Calculated properties

With DD-RSH-CAM, we obtain for LuInC3N6 (R3) an optical absorption threshold at 10 per micron of 5.822 eV, a reflectance R at λ = 589 nm of 9.375 %, a n(589 nm) of 1.883, an optical constant k at λ = 589 nm of 0.000, a n(193 nm) of 2.416 and an optical constant k at λ = 193 nm of 0.544.

With r2SCAN, we obtain for ordered Pb2ZnSe1.5Te1.5 (C2/m) (at a pressure of 6 GPa) a maximum distance from Pb to its first-shell neighbors of 3.156 angstrom and a volumetric change of -13.69 %.

Calculations on La3BiSe2 (P-3m1) ((0001) plane strained biaxially by +0.5%) with PBEsol yield an electronic density of states near the Fermi level (within about 0.2 eV) of 0.488 states/eV per atom, an energy difference ΔE with respect to the unstrained lattice of 0.367 meV/atom and an average in-plane normal stress (+ tensile, − compressive) of 0.417 GPa.

Calculations on WNi2Si2 (I4/mmm) with PBEsol yield a ΔHf of -0.3 eV/atom.

Calculations on Mn8Sn (I4/mmm) with PET-OMat-S (machine-learned potential) yield a K0 of 198 GPa.

Calculations on Zr5MoSi4 (P4/m) with PET-OMAD-S (machine-learned potential) (remark: without LO-TO splitting) yield a highest Γ-point phonon frequency of 410 1/cm.

Calculations on AlB4N5 (Imm2) with r2SCAN yield a unit cell dimension a of 2.657 angstrom, a lattice parameter b of 13.40 angstrom, a c of 3.770 angstrom, a density of 3.470 g cm⁻³ and an average nearest-neighbor distance ⟨dNN⟩ of 1.593 angstrom.

With r2SCAN, we obtain for Co2NiSn (P4/mmm) (fixed Pd2NiSn cell) (remark: doubtful; without LO-TO splitting) a highest Γ-point phonon frequency of 200 1/cm.

With PBEsol, we obtain for Y2Co5Sb2 (P4/mmm) an electronic density of states near the Fermi level (within about 0.2 eV) of 0.933 states/eV per atom, a spin polarization near the Fermi level of -63.53 %, a GH of 28.58 GPa, a Young's modulus E in the Hill approximation of 79.32 GPa, a second-order elastic constant C11 of 141.5 GPa and a second-order elastic constant C12 of 99.83 GPa.

With PBEsol, we obtain for HgBiAsSe (R3m) (remark: without LO-TO splitting) a highest Γ-point phonon frequency of 203 1/cm.

With PBEsol, we obtain for monoclinic Ba2BiTaO6 (uniaxial strain ε = -4.5% along [010]) an average electron effective mass of 0.47 m_e.

Calculations on Na2PbGe2Te4 (C2/m) with r2SCAN yield an average electron effective mass of 0.21 m_e.

Calculations on Cu2CdSiSe4 (Ama2) (fixed Cu2CdSiS4 cell) with r2SCAN yield an average nearest-neighbor distance ⟨dNN⟩ of 2.284 angstrom and a mean distance between the Se site and its first-shell neighbors of 2.335 angstrom.

Calculations on Pb2YNbO6 (C2/m) ((001) plane strained biaxially by +1.6%) with HSE06 yield a maximum distance from Y to its first-shell neighbors of 2.264 angstrom and a lattice strain perpendicular to the (001) planes of -1.823 %.

With r2SCAN, we obtain for KAcCl4 (R-3m) an atomic volume of 32 Å³/atom.

Experimentally, unstrained Al4C3 (R-3m) has a band gap of 3.0 eV (approximate value). Calculations on rhombohedral Al4C3 (+2.25% shear deformation between [0001] and [11-20]) with SOGGA yield a calculated band-gap energy of 1.1 eV.

With r2SCAN, we obtain for La2Pt3Ag3 (Amm2) (on the lattice of La2Pt3Hg3) an average nearest-neighbor distance ⟨dNN⟩ of 2.901 angstrom and a mean distance between the Ag site and its first-shell neighbors of 3.011 angstrom.

With PBEsol, we obtain for YZrPt6 (P4/mmm) a ΔHf of -1.0 eV/atom.

With RS-DDH, we obtain for CH4N2O (P4/nmm) a calculated band-gap energy of 8.2 eV.

With vdW-DF2, we obtain for Zr2TaS5Te (Cm) ((001) plane strained biaxially by +0.5%) an electronic density of states near the Fermi level (within about 0.2 eV) of 0.433 states/eV per atom.

Calculations on CrFe5Ni (R3m) with PBEsol yield a net magnetization of 0.8 Bohr magnetons per atom.

Calculations on HfZr2Pt2NiAl3 (Imm2) with PBEsol (remark: doubtful: the cells may differ in a second way, such as a distortion that only some of them made, so their differences needn't come from the stated change) yield an energy relative to the Amm2 ordering of -7.859 meV/atom.

Calculations on C6H4BrNO (P21) with HLE16 (remark: doubtful) yield a directional harmonic mean hole mass ⟨1/mh*⟩⁻¹ of 5.276 m_e.

In the lab, CsCoCl3 (P63/mmc) shows an ordered moment of 3.11 μB (for Co, extrapolated to 0 K, by neutron diffraction, on a single crystal). With PBEsol, we obtain for CsCoCl3 (P63/mmc) an electronic density of states near the Fermi level (within about 0.2 eV) of 0.864 states/eV per atom, a spin polarization near the Fermi level of -97.35 % and a largest on-site spin moment of 2.433 Bohr magnetons.

Calculations on Zr2Pt2GaBi (I-42d) ((110) plane strained biaxially by +2%) with HSE06 yield a calculated band-gap energy of 1.1 eV.

In experiments on unstrained TaPd3 (I4/mmm), the volume is 15.01 Å³/atom (diffraction). Calculations on D022 TaPd3 (uniaxial strain ε = +0.8% along [100]) with PBEsol yield an atomic volume of 15 Å³/atom.

With MS-PBEl, we obtain for EuAg2Si2 (I4/mmm) a net magnetization of 1.4 Bohr magnetons per atom.

With r2SCAN, we obtain for ScZr2Au3Al3 (Amm2) ((001) plane strained biaxially by +2%) an electronic density of states near the Fermi level (within about 0.2 eV) of 0.398 states/eV per atom, an energy difference ΔE with respect to the unstrained lattice of 9.607 meV/atom and an average in-plane normal stress (+ tensile, − compressive) of 3.932 GPa.

With PBEsol, we obtain for NaScTe2 (P63/mmc) an average electron effective mass of 0.56 m_e.

With LDA, we obtain for V2Pt2Se5Te3 (P3m1) an electronic density of states near the Fermi level (within about 0.4 eV) of 0.617 states/eV per atom, a spin polarization near the Fermi level of 65.28 % and a largest on-site spin moment of 1.589 Bohr magnetons.

With MS-PBEl, we obtain for Fe3CoPdNi (P3m1) a net magnetization of 1.8 Bohr magnetons per atom.

Calculations on V7Rh (I4/mmm) ((001) plane strained biaxially by -3%) with PBEsol yield an atomic volume of 12 Å³/atom.